DFT (LDA) gives TaVN2 (P-6m2) (on the lattice of TaNbN2) (remark: doubtful) a near-Fermi-level density of states (DOS, window half-width ≈ 0.2 eV) of 0.091 states/eV per atom. DFT-r2SCAN gives AlB2-type HfB2 (P6/mmm) a near-Fermi-level density of states (DOS, window half-width ≈ 0.2 eV) of 0.096 states/eV per atom, a free-carrier plasma energy averaged over all directions of 4.777 eV, an ab-plane unscreened plasma frequency of 4.845 eV, a free-carrier plasma energy in the c direction of 4.637 eV, a bulk resistivity × MFP, directional mean of 22.16 10⁻¹⁶ Ω m² and a (ρλ)_ab of 21.50 10⁻¹⁶ Ω m². DFT-PBE gives fluorite-type PtSn2 (-3% [111] uniaxial strain) a near-Fermi-level density of states (DOS, window half-width ≈ 0.2 eV) of 0.353 states/eV per atom and a Fermi velocity averaged over the Fermi surface of 8.524 10⁵ m/s. revPBE gives ScAuAl (P6_3mc) a near-Fermi-level density of states (DOS, window half-width ≈ 0.2 eV) of 0.577 states/eV per atom. DFT-r2SCAN gives C54-titanium disilicide (at 4 GPa) a near-Fermi-level density of states (DOS, window half-width ≈ 0.2 eV) of 0.336 states/eV per atom, a free-carrier plasma energy averaged over all directions of 5.404 eV and a bulk resistivity × MFP, directional mean of 11.94 10⁻¹⁶ Ω m². When TiSi2 (Fddd) at ambient pressure is measured, the plasma energy is 4.2 eV (Drude fit to optical constants). DFT (LDA) predicts that 4H-silver (under biaxial strain of -3% in the (0001) plane) has a near-Fermi-level density of states (DOS, window half-width ≈ 0.2 eV) of 0.262 states/eV per atom, a Fermi velocity averaged over the Fermi surface of 14.15 10⁵ m/s and an average of the two in-plane principal stresses (tension taken as positive) of -9.870 GPa. DFT-PBEsol gives strontium monosilicide (Cmcm) a near-Fermi-level density of states (DOS, window half-width ≈ 0.2 eV) of 0.389 states/eV per atom, a Fermi velocity averaged over the Fermi surface of 3.596 10⁵ m/s, a free-carrier plasma energy averaged over all directions of 2.574 eV and a bulk resistivity × MFP, directional mean of 33.58 10⁻¹⁶ Ω m². DFT-PBE gives WSiN2 (P3m1) (on the lattice of WAlN2) a near-Fermi-level density of states (DOS, window half-width ≈ 0.2 eV) of 0.103 states/eV per atom. DFT (LDA) predicts that Ir2GeSi (Fm-3m) has a near-Fermi-level density of states (DOS, window half-width ≈ 0.2 eV) of 1.146 states/eV per atom, a Fermi velocity averaged over the Fermi surface of 3.220 10⁵ m/s and a maximum local spin moment of 0.001 μ_B. DFT-PBEsol gives NiMo (Pm-3m) a near-Fermi-level density of states (DOS, window half-width ≈ 0.2 eV) of 1.553 states/eV per atom and a Fermi velocity averaged over the Fermi surface of 3.342 10⁵ m/s. DFT-PBEsol gives rock-salt TiC (Fm-3m) (at 9 GPa) a near-Fermi-level density of states (DOS, window half-width ≈ 0.2 eV) of 0.147 states/eV per atom, a free-carrier plasma energy averaged over all directions of 3.612 eV and a bulk resistivity × MFP, directional mean of 23.55 10⁻¹⁶ Ω m². LDA (VWN) gives rhombohedral antimony (remark: doubtful) a near-Fermi-level density of states (DOS, window half-width ≈ 0.2 eV) of 0.077 states/eV per atom. DFT (LDA) predicts that SnN3 (R-3m) (remark: doubtful) has a near-Fermi-level density of states (DOS, window half-width ≈ 0.2 eV) of 0.092 states/eV per atom. DFT-PBEsol predicts that ruthenium aluminide (P-6m2) (same cell size and shape as RuCu) has a near-Fermi-level density of states (DOS, window half-width ≈ 0.2 eV) of 0.723 states/eV per atom, a Fermi velocity averaged over the Fermi surface of 5.593 10⁵ m/s, a free-carrier plasma energy averaged over all directions of 8.320 eV, an ab-plane unscreened plasma frequency of 6.345 eV, a free-carrier plasma energy in the c direction of 11.28 eV and a bulk resistivity × MFP, directional mean of 5.741 10⁻¹⁶ Ω m². DFT-PBE predicts that NbSiAs (P4/nmm) (under biaxial strain of +2% in the (001) plane) has a near-Fermi-level density of states (DOS, window half-width ≈ 0.2 eV) of 0.274 states/eV per atom, a strain-induced change in total energy of 12.96 meV/atom and an average of the two in-plane principal stresses (tension taken as positive) of 6.015 GPa. AM05 gives AgIn3 (P-3m1) a near-Fermi-level density of states (DOS, window half-width ≈ 0.2 eV) of 0.440 states/eV per atom and a Fermi velocity averaged over the Fermi surface of 10.54 10⁵ m/s. DFT-PBEsol predicts that C15 LaNi2 (Fd-3m) has a near-Fermi-level density of states (DOS, window half-width ≈ 0.2 eV) of 0.587 states/eV per atom, a free-carrier plasma energy averaged over all directions of 3.678 eV and a bulk resistivity × MFP, directional mean of 15.35 10⁻¹⁶ Ω m². DFT-r2SCAN predicts that LaGa2 (P6/mmm) has a near-Fermi-level density of states (DOS, window half-width ≈ 0.2 eV) of 0.461 states/eV per atom, a Fermi velocity averaged over the Fermi surface of 5.151 10⁵ m/s, a free-carrier plasma energy averaged over all directions of 3.842 eV, an ab-plane unscreened plasma frequency of 4.082 eV, a free-carrier plasma energy in the c direction of 3.311 eV and a bulk resistivity × MFP, directional mean of 18.77 10⁻¹⁶ Ω m². DFT-PBEsol gives TiCoIr2 (P4mm) a near-Fermi-level density of states (DOS, window half-width ≈ 0.2 eV) of 1.070 states/eV per atom, a Fermi velocity averaged over the Fermi surface of 2.351 10⁵ m/s, a free-carrier plasma energy averaged over all directions of 4.168 eV, an ab-plane unscreened plasma frequency of 4.594 eV, a free-carrier plasma energy in the c direction of 3.149 eV and a bulk resistivity × MFP, directional mean of 9.617 10⁻¹⁶ Ω m². DFT-r2SCAN predicts that TiTaC (P3m1) (same cell size and shape as TiWC) has a near-Fermi-level density of states (DOS, window half-width ≈ 0.2 eV) of 0.791 states/eV per atom, a Fermi velocity averaged over the Fermi surface of 3.170 10⁵ m/s, a free-carrier plasma energy averaged over all directions of 4.646 eV, an ab-plane unscreened plasma frequency of 4.676 eV, a free-carrier plasma energy in the c direction of 4.583 eV and a bulk resistivity × MFP, directional mean of 8.220 10⁻¹⁶ Ω m². DFT-PBE gives hcp Y (P63/mmc) a near-Fermi-level density of states (DOS, window half-width ≈ 0.2 eV) of 1.992 states/eV per atom and a Fermi velocity averaged over the Fermi surface of 2.561 10⁵ m/s. DFT (LDA) gives L21 HfCu2Al a near-Fermi-level density of states (DOS, window half-width ≈ 0.2 eV) of 0.296 states/eV per atom and a Fermi velocity averaged over the Fermi surface of 7.686 10⁵ m/s. DFT-r2SCAN predicts that hcp hafnium (P6_3/mmc) has a near-Fermi-level density of states (DOS, window half-width ≈ 0.2 eV) of 0.664 states/eV per atom, a Fermi velocity averaged over the Fermi surface of 4.612 10⁵ m/s, a free-carrier plasma energy averaged over all directions of 4.288 eV, an ab-plane unscreened plasma frequency of 4.220 eV, a free-carrier plasma energy in the c direction of 4.421 eV and a bulk resistivity × MFP, directional mean of 14.07 10⁻¹⁶ Ω m². DFT-PBEsol predicts that TaWTi2 (F-43m) has a near-Fermi-level density of states (DOS, window half-width ≈ 0.2 eV) of 1.762 states/eV per atom, a Fermi velocity averaged over the Fermi surface of 3.638 10⁵ m/s, a spin polarization near the Fermi level of 0.02 %, a Hill-averaged shear modulus G_H of 49.67 GPa, a Hill-averaged Young's modulus of 136.6 GPa and a C11 of 237.8 GPa.